DFT results

Calculations on Cs₂KI₃ (space group P3̄m1, trigonal) with r2SCAN+D3(BJ)+SOC yield a theoretical energy band gap of 4.20 eV.
Calculations on Mg₃MoN₃ (space group Cmcm, orthorhombic) with r2SCAN+SOC yield a theoretical energy band gap of 0.00 eV.
Calculations on a 2D sheet of ZrBrCl (space group P2₁/m, monoclinic) (1 layer) with HSE06+D3 yield a theoretical energy band gap of 1.11 eV.
With DFT-LDA, we obtain for a 2D sheet of ZrSnSe₄ (space group P2/c, monoclinic) (2 layers) a theoretical energy band gap of 0.38 eV.
With HSE06 hybrid DFT, we obtain for UB₂ (space group P6/mmm, hexagonal) a theoretical energy band gap of 0.00 eV. When it is measured, the band gap is 0 eV (a metal, no gap).
Calculations on ZrTa2MoS8 (space group Pmm2) with optB86b-vdW yield a theoretical energy band gap of 0.00 eV.
With DFT-LDA, we obtain for CrTi2MoN4 (space group P3m1) a theoretical energy band gap of 0.00 eV.
With HSE06 hybrid DFT, we obtain for a (100)-cut slab of BaPdSn₃ (about 10 Å thick, with Ni for the outermost Pd) a theoretical energy band gap of 0.00 eV.